EuPbTi$_2$O$_6$ (space group P4/mmm)
functional: revTPSS
total magnetic moment per atom: 0.68 μ_B/atom

Ba$_2$RuTaO$_6$ (space group Fm-3m)
functional: DFT (r2SCAN)
total magnetic moment per atom: 0.10 μ_B/atom

CuIn$_2$SnO$_6$ (space group P-6m2), +1% biaxial strain in the (0001) plane
functional: DFT (r2SCAN)
total magnetic moment per atom: 0.12 μ_B/atom

AgCoSbF$_6$ (space group P4$_2$nm)
functional: PBE+U
total magnetic moment per atom: 0.33 μ_B/atom

TiTaRuCo (space group P4mm), +3% biaxial strain in the (110) plane, other dimensions held
functional: DFT-PBE
total magnetic moment per atom: 0.41 μ_B/atom

Ag5FeSi2O8 (space group C2)
functional: DFT (r2SCAN)
total magnetic moment per atom: 0.31 μ_B/atom

vanadyl molybdate (VMoO$_5$) (space group P4/n), +2.4% biaxial strain in the (001) plane, other dimensions held
functional: hybrid DFT (HSE06)
total magnetic moment per atom: 0.14 μ_B/atom

FeNiO$_2$ (space group R-3m)
functional: DFT-PBEsol
total magnetic moment per atom: 1.48 μ_B/atom

manganese phosphorus trisulfide (MnPS$_3$) (space group C2/m)
functional: rVV10
remark: not the ground state
total magnetic moment per atom: 1.00 μ_B/atom

MoCo (space group R-3m), -0.75% biaxial strain in the (0001) plane
functional: DFT-PBE
total magnetic moment per atom: 0.00 μ_B/atom

iron monoboride (FeB) (space group Pnma), +1% uniaxial strain along [001], other dimensions held
functional: DFT-PBEsol
total magnetic moment per atom: 0.56 μ_B/atom
measured: unstrained FeB (Pnma): saturation moment per atom 0.549 μB (powder, magnetometry)

Ba$_2$MnOF$_6$ (space group Cc)
functional: PBE+U
total magnetic moment per atom: 0.30 μ_B/atom

CoPdCu (space group P-3m1), +0.75% biaxial strain in the (0001) plane
functional: DFT-PBEsol
total magnetic moment per atom: 0.66 μ_B/atom

InVP₂Cl₂ (space group Pm, No. 6), under biaxial strain of +1% in the (100) plane
functional: revPBE
total magnetic moment per atom: 0.33 μ_B/atom

BiFeO2S (space group Pmm2)
functional: rev-vdW-DF2
total magnetic moment per atom: 0.68 μ_B/atom

FeCo$_3$ (space group Pmm2)
functional: DFT (r2SCAN)
total magnetic moment per atom: 2.00 μ_B/atom

Fe2Co4InSi (space group R-3m)
functional: WC
total magnetic moment per atom: 1.32 μ_B/atom

VSe2, sheet, +0.5% uniaxial strain along a shortest lattice vector
functional: optB88-vdW
remark: not the ground state; doubtful
total magnetic moment per atom: 0.13 μ_B/atom

FeRuCo$_3$Ni$_3$ (space group P-4m2), +1% uniaxial strain along [100]
functional: DFT-PBE
total magnetic moment per atom: 1.29 μ_B/atom

Mg$_2$Mn$_3$AlS$_8$ (space group R-3m)
functional: vdW-DF-cx
total magnetic moment per atom: 0.45 μ_B/atom

PdCo$_2$Ni (space group P2$_1$/m)
functional: DFT-PBEsol
total magnetic moment per atom: 1.09 μ_B/atom

IrCo2 (space group P-3m1)
functional: RPBE
remark: not the ground state
total magnetic moment per atom: 1.14 μ_B/atom

cubic tetranickel nitride, -0.5% biaxial strain in the (110) plane
functional: DFT (r2SCAN)
total magnetic moment per atom: 0.38 μ_B/atom

MnPtAgGe (space group F-43m)
functional: DFT-PBE
total magnetic moment per atom: 1.04 μ_B/atom

Ti$_4$FeIr$_2$Cu (space group R-3m)
functional: DFT-PBE
total magnetic moment per atom: 0.07 μ_B/atom

Co$_9$Ni$_3$Zn$_2$P$_7$ (space group P-6)
functional: DFT-PBE
total magnetic moment per atom: 0.00 μ_B/atom

Co$_7$Si$_4$ (space group P-6m2)
functional: DFT-PBE
total magnetic moment per atom: 0.20 μ_B/atom

PdNi (space group P-6m2), +2.25% biaxial strain in the (10-10) plane, other dimensions held
functional: DFT (LDA)
total magnetic moment per atom: 0.51 μ_B/atom

Ni2SeO (space group P4/mmm), at 2.5 GPa
functional: LAK
remark: doubtful
total magnetic moment per atom: 0.89 μ_B/atom

CoNi$_6$Al (space group P4/mmm)
functional: revTPSS
total magnetic moment per atom: 0.59 μ_B/atom

Fe4Se3F5 (space group Cmcm)
functional: hybrid DFT (HSE06)
remark: not the ground state
total magnetic moment per atom: 1.25 μ_B/atom

NaHgFeF$_6$ (space group P321)
functional: PBE+U
total magnetic moment per atom: 0.18 μ_B/atom